DFT results

NiPO3 in C2/m, sheet, 2 layers; DFT (LDA) (remark: not the ground state); maximum local spin moment 1.506 Bohr magnetons
H2FeO2 in No. 164, sheet, 1 layer; LDA+U (remark: doubtful: the run may have ended in a false, metastable or unconverged electronic or spin state); maximum local spin moment 3.533 Bohr magnetons
VOBr in Pmmn; r2SCAN+rVV10; maximum local spin moment 1.515 Bohr magnetons
MgMnS2 in Cm; WC (remark: not the ground state); maximum local spin moment 4.247 Bohr magnetons
cobalt titanium oxide CoTiO3 in No. 148; PBEsol+U; maximum local spin moment 2.680 Bohr magnetons; vs expt.: ordered moment 3.08 μB (for Co, at 1.5 K, by neutron diffraction, on a powder)
Ta3VO10 in Amm2, neutral O vacancy (site 5 of 6), 28-atom cell; DFT-PBE (remark: doubtful); maximum local spin moment 0.704 Bohr magnetons
BeSiP2 in No. 160, neutral Be vacancy defect, 52-atom cell; DFT-HSE06; maximum local spin moment 0.190 Bohr magnetons
Al2Ga2AsPSb2 in Pm, neutral Al-on-Sb antisite (site 2 of 2), 32-atom cell; DFT-HSE06; maximum local spin moment 0.001 Bohr magnetons